First-principles data

| crystal | symmetry | case | method | remark | result | observed |
|---|---|---|---|---|---|---|
| Nb$_{2}$WVO$_{8}$ | C2/m | (100) in-plane biaxial strain of +1.6% | DFT-PBE | not the ground state | mean atomic volume 11.6 Å^3/atom | - |
| Ge$_{2}$SiC | P$\bar{6}$m2 | pressurized to 2 GPa | rev-vdW-DF2 | - | a-axis length 3.718 Å; unit cell dimension c 6.007 Å; mass per unit volume 4.281 g/cc; ⟨d$_{NN}$⟩ 2.146 Å; shortest center-to-vertex distance in the Ge coordination polyhedron 2.146 Å; largest Ge–ligand distance in the first coordination shell 2.146 Å | - |
| Y$_{2}$GeSiO$_{7}$ | Cm | (010) in-plane biaxial strain of +0.5% | DFT-PBE | - | mean atomic volume 14.0 Å^3/atom | - |
| WMo3Te8 | P-6m2 | -1% uniaxial strain along [11-20] | HSE06@PBE | - | calculated energy gap 1.10 eV | - |
| In$_{8}$P$_{3}$As$_{5}$ | Pm | - | rSCAN | - | electron band mass 0.03 m₀ | - |
| Cd$_{5}$MgTe$_{6}$ | C2/m | - | PET-MAD-S 1.6 (machine-learned potential) | - | mean atomic volume 28.0 Å^3/atom | - |
| CrN | I4/mmm | - | DFT-PBE | - | largest single-site spin moment (m$_{max}$) 2.059 μB; Voigt–Reuss–Hill shear modulus 160.0 GPa; Hill Young's modulus E$_{H}$ 394.1 GPa; Poisson's ratio (Voigt–Reuss–Hill average) 0.231; longitudinal sound velocity v$_{l}$ (polycrystalline) 8.657 km s⁻¹; shear sound speed (polycrystalline) 5.119 km s⁻¹ | CrN (Fm-3m): Young's modulus = 400 GPa (298 K), Poisson's ratio = 0.22 (film); CrN (NaCl type): ordered moment = 2.4 μB (for Cr, low temperature, neutron diffraction) |
| Cd$_{3}$Zn$_{3}$P$_{4}$ | P$\bar{4}$2m | - | DFT-PBE | - | a-axis length 5.999 Å; unit cell dimension c 5.988 Å; mass per unit volume 5.066 g/cc; ⟨d$_{NN}$⟩ 2.548 Å | - |
| delta2-MoN | - | - | PBE+D3(BJ) | - | N(E) within ~0.2 eV of E$_{F}$ 0.464 states/eV per atom; average v$_{F}$ 6.987 10⁵ m/s | - |
| InSbSeTe2 | - | sheet, on the lattice of BiSbSeTe2 | DFT-HSE06 | - | calculated smallest direct gap 0.491 eV | - |
| Sn$_{3}$HgSe$_{4}$ | R$\bar{3}$m | - | MACE-MPA-0 (machine-learned potential) | - | mean atomic volume 26.7 Å^3/atom | - |
| Cu$_{2}$InGaS$_{4}$ | I$\bar{4}$ | - | PBE0 | - | calculated energy gap 2.36 eV | - |